GGA-PBEsol run on K2AgI3 (space group P-3m1) finished: Voigt–Reuss–Hill shear modulus = 4.27 GPa, Young's modulus (Voigt–Reuss–Hill average) = 11.94 GPa, C11 = 22.74 GPa, C12 = 20.25 GPa, C13 = 15.39 GPa
PBE+D3(BJ) run on CdCaI4 (space group C2/m, no. 12) finished: Voigt–Reuss–Hill shear modulus = 7.98 GPa, Young's modulus (Voigt–Reuss–Hill average) = 20.44 GPa
SevenNet-l3i5 (machine-learned potential) run on BiLiO2 (space group R-3m, no. 166) finished: Voigt–Reuss–Hill shear modulus = 17.58 GPa, Young's modulus (Voigt–Reuss–Hill average) = 48.90 GPa, C11 = 147.5 GPa, C12 = 75.69 GPa, C13 = 37.81 GPa, C33 = 101.5 GPa
GFN1-xTB (tight binding) run on In7P4As3 (space group Cm) finished: Voigt–Reuss–Hill shear modulus = 20.13 GPa, Young's modulus (Voigt–Reuss–Hill average) = 54.39 GPa
SevenNet-0 (machine-learned potential) run on CuNiCo (space group P3m1, no. 156) finished: Voigt–Reuss–Hill shear modulus = 49.71 GPa, Young's modulus (Voigt–Reuss–Hill average) = 135.8 GPa, C11 = 268.8 GPa, C12 = 146.5 GPa, C13 = 106.8 GPa, C33 = 271.0 GPa
EAM (force field) run on WTa (space group Cmmm, no. 65) finished: Voigt–Reuss–Hill shear modulus = 104.6 GPa, Young's modulus (Voigt–Reuss–Hill average) = 275.0 GPa, Poisson's ratio from the Hill-averaged bulk and shear moduli = 0.315, polycrystalline P-wave velocity = 4.628 km s⁻¹, shear sound speed (polycrystalline) = 2.406 km s⁻¹, Debye temperature (elastic) = 313.2 K
PET-OMat-S (machine-learned potential) run on V3Mo2N5 (space group R-3m) finished: Voigt–Reuss–Hill shear modulus = 97.92 GPa, Young's modulus (Voigt–Reuss–Hill average) = 264.1 GPa, C11 = 418.2 GPa, C12 = 194.0 GPa, C13 = 254.8 GPa, C33 = 368.8 GPa
PET-OMAD-S (machine-learned potential) run on Zn3CdSe4 (space group P3m1, no. 156) finished: Voigt–Reuss–Hill shear modulus = 23.22 GPa, Young's modulus (Voigt–Reuss–Hill average) = 61.42 GPa, C11 = 87.39 GPa, C12 = 43.69 GPa, C13 = 36.28 GPa, C33 = 113.3 GPa
PBE+D3(BJ) run on InTe (indium(II) telluride) (space group P63/mmc, no. 194) finished: Voigt–Reuss–Hill shear modulus = 12.77 GPa, Young's modulus (Voigt–Reuss–Hill average) = 32.30 GPa, C11 = 49.99 GPa, C12 = 16.32 GPa, C13 = 10.65 GPa
SevenNet-l3i5 (machine-learned potential) run on ZnCd2S3 (space group I-4m2, no. 119) finished: Voigt–Reuss–Hill shear modulus = 17.98 GPa, Young's modulus (Voigt–Reuss–Hill average) = 48.95 GPa, C11 = 87.70 GPa, C12 = 34.80 GPa, C13 = 51.96 GPa, C33 = 77.13 GPa
GGA-PBEsol run on Bi2Mg2Sr (space group P-3m1, no. 164) finished: Voigt–Reuss–Hill shear modulus = 23.55 GPa, Young's modulus (Voigt–Reuss–Hill average) = 58.12 GPa, C11 = 69.92 GPa, C12 = 23.24 GPa, C13 = 20.44 GPa
PET-MAD-S 1.6 (machine-learned potential) run on Au4PbP10 (space group R3m) finished: Voigt–Reuss–Hill shear modulus = 39.04 GPa, Young's modulus (Voigt–Reuss–Hill average) = 100.3 GPa, C11 = 128.7 GPa, C12 = 43.66 GPa, C13 = 49.32 GPa, C33 = 161.4 GPa
GGA-PBE run on zinc-blende HfC (space group F-43m) finished: Voigt–Reuss–Hill shear modulus = 28.21 GPa, Young's modulus (Voigt–Reuss–Hill average) = 79.96 GPa, energy difference ΔE vs. the rock salt (B1) structure = 656.3 meV atom⁻¹; vs observed: HfC (Fm-3m): shear modulus 193 GPa (300 K); HfC (NaCl type, Fm-3m): Young's modulus 424.4 GPa (298 K, sample density 11.94 g/cm3, not fully dense)
PET-OMAD-S+D3(BJ) (machine-learned potential) run on HfSiC2 (space group R3m) finished: Voigt–Reuss–Hill shear modulus = 53.41 GPa, Young's modulus (Voigt–Reuss–Hill average) = 145.2 GPa, C11 = 294.3 GPa, C12 = 100.5 GPa, C13 = 103.8 GPa, C33 = 346.5 GPa
GGA-PBE run on ZnMgSe2 (space group R3m, no. 160) finished: Voigt–Reuss–Hill shear modulus = 20.20 GPa, Young's modulus (Voigt–Reuss–Hill average) = 53.42 GPa, relative energy vs. the R-3m polymorph = -168.1 meV atom⁻¹
MACE-MPA-0+D3(BJ) (machine-learned potential) run on ScIn2AlO6 (space group R3) finished: Voigt–Reuss–Hill shear modulus = 81.11 GPa, Young's modulus (Voigt–Reuss–Hill average) = 211.0 GPa, C11 = 313.7 GPa, C12 = 144.8 GPa, C13 = 109.1 GPa, C33 = 250.9 GPa
GGA-PBEsol run on NbAs (niobium monoarsenide) (space group I41md, no. 109) finished: Voigt–Reuss–Hill shear modulus = 95.55 GPa, Young's modulus (Voigt–Reuss–Hill average) = 242.9 GPa, C11 = 290.6 GPa, C12 = 153.7 GPa, C13 = 121.6 GPa, C33 = 235.4 GPa
MACE-MPA-0+D3(BJ) (machine-learned potential) run on AlVO4 (aluminum orthovanadate) (space group Cmmm, no. 65) finished: Voigt–Reuss–Hill shear modulus = 115.0 GPa, Young's modulus (Voigt–Reuss–Hill average) = 291.2 GPa, Poisson's ratio from the Hill-averaged bulk and shear moduli = 0.266, polycrystalline P-wave velocity = 9.326 km s⁻¹, shear sound speed (polycrystalline) = 5.266 km s⁻¹, Debye temperature (elastic) = 824.3 K
PET-OMat-S (machine-learned potential) run on Fe3PdIr3 (space group R3, no. 146) finished: Voigt–Reuss–Hill shear modulus = 90.50 GPa, Young's modulus (Voigt–Reuss–Hill average) = 234.5 GPa, C11 = 329.0 GPa, C12 = 118.5 GPa, C13 = 118.8 GPa, C33 = 351.4 GPa
GGA-PBEsol run on layered hexagonal AlN (space group P63/mmc), at 10 GPa finished: Voigt–Reuss–Hill shear modulus = 125.6 GPa, Young's modulus (Voigt–Reuss–Hill average) = 323.6 GPa, enthalpy referenced to the hexagonal wurtzite (WZ) structure = 49.40 meV atom⁻¹; vs observed: AlN (P63mc) at ambient pressure: shear modulus 127 GPa (ceramic, hot pressed, 1% porosity), Young's modulus 345 GPa (bulk value)
GGA-PBEsol run on SnTe (tin monotelluride) (space group R-3m, no. 166), in the unit cell of GeTe finished: Voigt–Reuss–Hill shear modulus = 33.99 GPa, Young's modulus (Voigt–Reuss–Hill average) = 90.90 GPa, Poisson's ratio from the Hill-averaged bulk and shear moduli = 0.337, polycrystalline P-wave velocity = 4.255 km s⁻¹, shear sound speed (polycrystalline) = 2.108 km s⁻¹, Debye temperature (elastic) = 235.6 K; vs observed: unstrained SnTe (Fm-3m): shear modulus 20.8 GPa (isotropic average of measured elastic constants), Young's modulus 51.2 GPa (ultrasonic pulse echo), Poisson's ratio 0.3 (ultrasonic pulse echo), longitudinal speed of sound 3005 m/s, transverse speed of sound 1838 m/s; unstrained SnTe (cubic NaCl, Fm-3m): Debye temperature 175 K (calorimetric, three-dimensional Debye fit, 50 K to room temperature)
MACE-MPA-0 (machine-learned potential) run on Ni3Sn2Sb2 (space group Cm) finished: Voigt–Reuss–Hill shear modulus = 43.40 GPa, Young's modulus (Voigt–Reuss–Hill average) = 113.1 GPa, Poisson's ratio from the Hill-averaged bulk and shear moduli = 0.303, polycrystalline P-wave velocity = 4.279 km s⁻¹, shear sound speed (polycrystalline) = 2.275 km s⁻¹, Debye temperature (elastic) = 285.7 K
Stillinger-Weber (force field) run on HgCd5Se2Te4 (space group P3m1, no. 156) finished: Voigt–Reuss–Hill shear modulus = 21.56 GPa, Young's modulus (Voigt–Reuss–Hill average) = 55.92 GPa, C11 = 76.08 GPa, C12 = 32.39 GPa, C13 = 28.96 GPa, C33 = 80.28 GPa
CHGNet 0.3.0 (machine-learned potential) run on Al2BAs3 (space group P3m1, no. 156) finished: Voigt–Reuss–Hill shear modulus = 12.16 GPa, Young's modulus (Voigt–Reuss–Hill average) = 34.27 GPa, C11 = 74.79 GPa, C12 = 51.90 GPa, C13 = 54.46 GPa, C33 = 109.7 GPa